First-principles data

With DFT (PBE), we obtain for orthorhombic SeSnO4 (Cmmm) a calculated lowest direct bandgap of 1.510 eV.

With GW (G0W0 from PBE), we obtain for PbSi2C3 (P3m1) (at 3 GPa) a calculated lowest direct bandgap of 2.117 eV.

In the lab, Si3N4 (Fd-3m) shows a band gap of 5.05 eV. With PW91, we obtain for beta-Si3N4 (started as P63/m) a calculated lowest direct bandgap of 4.424 eV.

Calculations on monoclinic ordered Hf0.5Zr0.5GeO4 (P2) (+1.12% shear strain between [010] and [001]) with DFT (PBE) yield a calculated lowest direct bandgap of 3.062 eV.

Experimentally, unstrained GeO2 (rutile, P42/mnm) has a band gap of 4.6 eV (single crystal, spectroscopic ellipsometry). Calculations on rutile GeO2 (+2.25% shear strain between [100] and [001]) with GLLB-SC yield a calculated lowest direct bandgap of 3.453 eV.

Calculations on HfGeSiO6 (P2) with HSE06@PBE yield a calculated lowest direct bandgap of 6.402 eV.

Calculations on a two-dimensional crystal of MoSeTe with hybrid DFT (HSE06) yield a calculated lowest direct bandgap of 1.965 eV.

In experiments on As2Te3 (C2/m), the band gap is 1.0 eV (monoclinic, 0 K). With HSE06@PBE, we obtain for As2Te3 (C2/m) a calculated lowest direct bandgap of 0.803 eV.

Calculations on TaVMoO8 (Cm) (-3% biaxial strain in the (100) plane) with DFT (PBEsol) yield a calculated lowest direct bandgap of 1.751 eV.

Calculations on a two-dimensional crystal of Mo2WS6 (+2.4% biaxial strain in its plane) with HSE06@PBE yield a calculated lowest direct bandgap of 2.129 eV.

Calculations on trigonal ordered Ge0.375Si0.625 (P3m1) (+5.4% shear strain between [1-100] and [11-20]) with PBE0 (remark: doubtful: the step to a band edge, which was taken from another method's bands, may not hold here) yield a calculated lowest direct bandgap of 1.180 eV.

With hybrid DFT (HSE06), we obtain for orthorhombic CuAgO (Cmme) (+1.2% uniaxial strain along [001]) (remark: doubtful: the step to a band edge, which was taken from another method's bands, may not hold here) a calculated lowest direct bandgap of 1.540 eV.

Calculations on orthorhombic HfAl2CaO6 (Imm2) (at 12 GPa) with PW91 yield a calculated lowest direct bandgap of 4.188 eV.

With GW (G0W0 from PBE), we obtain for In2Ga2SSe3 (P3m1) a calculated lowest direct bandgap of 1.309 eV.

Calculations on HfZrO4 (P-4m2) (+2.4% biaxial strain in the (001) plane, other dimensions held) with PW91 yield a calculated lowest direct bandgap of 3.989 eV.

In experiments on GaSe (P63/mmc), the smallest direct gap is 1.97 eV (powder, diffuse reflectance). Calculations on β-GaSe (P63/mmc) with DFT (LDA) yield a calculated lowest direct bandgap of 0.638 eV.

Calculations on trigonal In2Ge2O5 (P-3m1) (on the lattice of Sc2Ge2O5) with HSEsol yield a calculated lowest direct bandgap of 1.339 eV.

With HSEsol, we obtain for tetragonal SiS2 (-4.5% uniaxial strain along [100], other dimensions held) a calculated lowest direct bandgap of 3.712 eV.

Calculations on magnesite (MgCO3) (+3.6% uniaxial strain along [11-20]) with PBE+D3 yield a calculated lowest direct bandgap of 5.518 eV.

Calculations on hexagonal ordered Si0.5Ge0.5 (P6_3mc) (-4.5% biaxial strain in the (0001) plane, other dimensions held) with PBE0 yield a calculated lowest direct bandgap of 2.036 eV.

Calculations on a two-dimensional crystal of GaTlSe2 with DFT (r2SCAN) yield a calculated lowest direct bandgap of 1.183 eV.

Calculations on orthorhombic LuGaO3 (Imm2) with DFT (PBE) yield a calculated lowest direct bandgap of 2.975 eV.

When CdTe (F-43m) is measured, the band gap is 1.5 eV (bulk). With B3LYP, we obtain for zinc-blende CdTe (F-43m) a calculated lowest direct bandgap of 1.536 eV.

With HSE06@PBE, we obtain for monoclinic ordered MoSe0.25Te1.75 (Pm) a calculated lowest direct bandgap of 1.264 eV.

With HSE06@PBE, we obtain for rhombohedral ordered InGa0.5Al0.5O3 (R3) (+2.4% biaxial strain in the (0001) plane, other dimensions held) a calculated lowest direct bandgap of 3.154 eV.

With RPBE, we obtain for monoclinic ZnBe5O6 (Cm) (+1% biaxial strain in the (001) plane) a calculated lowest direct bandgap of 4.177 eV.

With HSEsol, we obtain for a two-dimensional crystal of ordered In0.5Ga0.5Se a calculated lowest direct bandgap of 2.191 eV.

Calculations on rhombohedral GeSi2N4 (R3m) (+1.2% biaxial strain in the (11-20) plane) with HSE06@PBE yield a calculated lowest direct bandgap of 3.898 eV.

Calculations on trigonal Al2InSb2As (P3m1) (at 6 GPa) with PBE0@PBE yield a calculated lowest direct bandgap of 1.840 eV.

With PBE+D3(BJ), we obtain for trigonal ordered AlSe0.25S0.75 (P3m1) (on the lattice of Ga4SeS3) a calculated lowest direct bandgap of 2.292 eV.

With HSE06@PBE, we obtain for rhombohedral ordered Sn0.5Ge2.5N4 (R-3m) a calculated lowest direct bandgap of 2.778 eV.

With DFT (PBE), we obtain for monoclinic ordered Ge0.5Si0.5O2 (P2_1) a calculated lowest direct bandgap of 4.006 eV.